{"compound": "In₆N₂O₃", "space_group": "C2/m", "method": "r²SCAN", "DOS within ~0.4 eV of EF [states/eV per atom]": 0.225}
{"compound": "LiNiY", "space_group": "Pmma", "method": "MACE-MPA-0 (machine-learned potential)", "remark": "doubtful: it relaxed to a cell whose proportions differ from the given one's by over 8%; without LO-TO splitting", "maximum zone-center phonon frequency (no LO-TO splitting) [1/cm]": 360}
{"compound": "HfO₆PtSr₂", "space_group": "C2/m", "system": "pressure: 10 GPa", "method": "r²SCAN", "atomic volume [Å3/atom]": 12}
{"compound": "BaSrCuO2F2", "space_group": "Cmcm", "method": "HSE06", "formation energy from the elements [eV per atom]": -2.6}
{"compound": "F", "space_group": "R-3m", "system": "pressure: 8 GPa", "method": "HSE06+D3", "remark": "doubtful: two programs disagree under rVV10", "computed Eg (direct) [eV]": 5.289, "hole eff. mass (directional harmonic avg.) [m₀]": 2.886}
{"compound": "Gd₃O₇Ru", "space_group": "Cmcm", "system": "biaxially strained by -2.25% in the (010) plane, cell otherwise fixed", "method": "GGA-PBEsol", "maximum atom-resolved spin moment [μ_B]": 6.793, "strain energy [meV atom⁻¹]": 19.12, "avg. in-plane stress (+ = tension) [GPa]": -10.62}
{"compound": "Ca₃Nb₂O₈", "space_group": "R-3m", "method": "GGA-PBEsol", "atomic volume [Å3/atom]": 14}
{"compound": "Ag2CdSiSe2Te2", "space_group": "Pc", "method": "sX-LDA", "computed band gap [eV]": 0.7}
{"compound": "Ag₈Ta", "space_group": "I4/mmm", "system": "pressure: 2 GPa", "method": "GGA-PBEsol", "atomic volume [Å3/atom]": 17}
{"compound": "L12 AlPt₃", "system": "ε_biax = +1.6% in the (110) plane", "method": "LDA", "DOS within ~0.2 eV of EF [states/eV per atom]": 0.690, "mean Fermi speed [10⁵ m/s]": 3.786, "strain energy [meV atom⁻¹]": 10.52, "avg. in-plane stress (+ = tension) [GPa]": 7.051}
{"compound": "AlB₂Mn₂ MAB phase", "space_group": "Cmmm", "system": "biaxially strained by +2.4% in the (100) plane, cell otherwise fixed", "measured": "unstrained AlB2Mn2 (Cmmm): band gap 0 eV (metallic, no gap)", "method": "HISS", "computed band gap [eV]": 0.0}
{"compound": "Ba2ZrPdO6", "space_group": "Fm-3m", "method": "MACE-MPA-0 (machine-learned potential)", "atomic volume [Å3/atom]": 14}
{"compound": "LiIrNiGa", "space_group": "F-43m", "system": "on the lattice of MgIrNiGa", "method": "r²SCAN", "computed band gap [eV]": 0.0}
{"compound": "AlBi₃Cd₃Ga₂Te₃", "space_group": "Cm", "system": "ordered, space group Cm, 56% unlike pairs", "method": "MS0", "remark": "doubtful: it includes the strain energy of another functional's geometry", "configurational energy relative to the ordered Cm structure containing 67% unlike pairs [meV atom⁻¹]": -0.956}
{"compound": "C₇H₇NO₂S₄", "space_group": "P2₁/c", "method": "HSE06+D3", "CBM effective mass [m₀]": 2.82}
{"compound": "CMgTi₃", "space_group": "Pm-3m", "system": "fixed MgZr₃C cell", "method": "WC", "computed band gap [eV]": 0.0}